- Co2PtNiGe8 (C2/m): PET-OMat-S (machine-learned potential) G_VRH 26.95 GPa, Young's modulus E in the Hill approximation 75.17 GPa, Hill-averaged Poisson ratio 0.395, aggregate compressional wave velocity VP 4.341 km s⁻¹, isotropic aggregate VS 1.812 km s⁻¹, θD from elastic constants 241.8 K
- LiNbNCl (P-6m2): PBE (remark: doubtful: it includes the strain energy of another functional's geometry) formation enthalpy -0.86 eV atom⁻¹
- cubic Fe₃Ti₃B (Fd3̄m, #227): PBE maximum spin magnetic moment on a single atom 1.930 Bohr magnetons
- VMo3N4 (P-3m1), +2% biaxial strain in the (0001) plane, other dimensions held: r2SCAN mean NN distance 2.160 angstrom, minimum first-shell coordination distance d_min of V 2.132 angstrom, longest V bond length in the first coordination shell 2.132 angstrom
- Fe₂PCl, isolated sheet: HSE06 computed energy band gap 0.00 eV
- orthorhombic SnSi₂Ge₃ (C222, #21), +1% biaxial strain in the (001) plane: PBEsol strain-induced change in total energy 1.703 meV atom⁻¹, mean biaxial stress (tension positive) 1.194 GPa
- tetragonal CuW (P4/nmm, #129): PBE formation enthalpy 0.34 eV atom⁻¹
- monoclinic AlGaB₂N₄ (Cm, #8), Cm order with 46% unlike pairs: PET-MAD-S 1.6 (machine-learned potential) cell volume per atom 8.4 Å³ per atom
- natroxalate (NaCO₂): PBEsol cell volume per atom 11.9 Å³ per atom [measured: volume = 11.92 Å³/atom (295 K, diffraction)]
- monoclinic InPtRuSb (Cm, #8): r2SCAN electronic density of states near the Fermi level (within about 0.2 eV) 0.413 states/eV per atom
- trigonal GeTiO₄ (P312, #149): PBEsol cell volume per atom 21.4 Å³ per atom
- tetragonal AlGa₃N₂As₂ (P4̄m2, #115): PBEsol density ρ 5.411 g cm⁻³, mean NN distance 2.143 angstrom, unit cell dimension a 3.623 angstrom, lattice parameter c 9.681 angstrom, average N-site bond length (4 nearest neighbors) 2.020 angstrom
- tetragonal ZnAgPt₂ (P4/mmm, #123): PBE lowest optical-branch frequency at the BZ center (negative for an imaginary mode) 66.55 cm⁻¹
- cubic Rh₂Mn₄C (Fd3̄m, #227): PBE formation enthalpy 0.09 eV atom⁻¹
- trigonal Ge₃S₅Se (P3m1, #156), on the lattice of Sn3S5Se: PBE+D3(BJ) mean NN distance 2.526 angstrom, average Ge-site bond length (6 nearest neighbors) 2.530 angstrom
- B2 AlFe: LDA formation enthalpy -0.45 eV atom⁻¹ [measured: formation enthalpy = -51.1 kJ/mol (298 K)]
- orthorhombic BiCuSCl₂ (Cmcm, #63): PBE+D3(BJ) (remark: doubtful) hole effective mass (harmonic mean over directions) 1.138 mₑ
- Ru4Pt2NiAl7 (P4mm), at 6 GPa: r2SCAN unit cell dimension a 2.992 angstrom, lattice parameter c 20.29 angstrom, density ρ 9.525 g cm⁻³, mean NN distance 2.531 angstrom, minimum first-shell coordination distance d_min of Al 2.461 angstrom, longest Al bond length in the first coordination shell 3.151 angstrom
- orthorhombic Pd₂Ti₂GeSi (Pmn2₁, #31): LDA (remark: doubtful: it includes the strain energy of another functional's geometry) formation enthalpy -0.83 eV atom⁻¹
- fcc K: AM05 cell volume per atom 62.6 Å³ per atom [measured: K (Im-3m): volume = 72.23 Å³/atom (78 K, diffraction)]
- trigonal Zn₈S₇Se (P3m1, #156): PBE (remark: doubtful: it includes the strain energy of another functional's geometry) formation enthalpy -0.77 eV atom⁻¹
- trigonal Rb₂GeF₆: PBE lowest optical-branch frequency at the BZ center (negative for an imaginary mode) 54.24 cm⁻¹, one-third of the trace of the high-frequency dielectric tensor 2.070, long-wavelength refractive index n∞ averaged over polarisation directions 1.439, birefringence (ne − no) -0.018 [measured: Rb2GeF6 (phase not stated): refractive index = 1.3961 (at 589 nm, middle principal value)]
- CdZnSeTe (R3m), +1.5% uniaxial strain along [1-100]: HSE06@PBE computed energy band gap 1.47 eV
- Ni2CrP2O9 (Iba2): PBE+U magnetic moment per atom 0.00 μ_B/atom
- Cd3S2Se (P3m1): PBEsol formation enthalpy -0.59 eV atom⁻¹
- trigonal Pb₂MgSSe₂ (P3̄m1, #164): LDA (remark: doubtful: the gap is so narrow that the bands may be inverted) hole effective mass (harmonic mean over directions) 0.135 mₑ
- TaRu3 (Pm-3m): rSCAN electronic density of states near the Fermi level (within about 0.2 eV) 1.060 states/eV per atom, avg. Fermi velocity vF 5.076 10⁵ m/s
- orthorhombic SnTiBa₂O₆ (Pmm2, #25), +0.8% uniaxial strain along [001]: PBEsol conduction-band effective mass 0.36 mₑ
- monoclinic WSnO₅ (Cc, #9), -1% uniaxial strain along [010]: r2SCAN cell volume per atom 12.0 Å³ per atom
- monoclinic TiSrGeO₅ (P2₁/c, #14), -2.4% biaxial strain in the (001) plane: MACE-MPA-0+D3(BJ) (machine-learned potential) cell volume per atom 12.5 Å³ per atom [measured: unstrained TiSrGeO5 (P21/c): volume = 12.75 Å³/atom (diffraction)]
- rhombohedral SnZrMn₂O₆ (R3, #146): HSE06 computed energy band gap 3.40 eV
- monoclinic Nb₂AlLuO₈ (Cm, #8): PBEsol (remark: doubtful: it includes the strain energy of another functional's geometry) formation enthalpy -2.96 eV atom⁻¹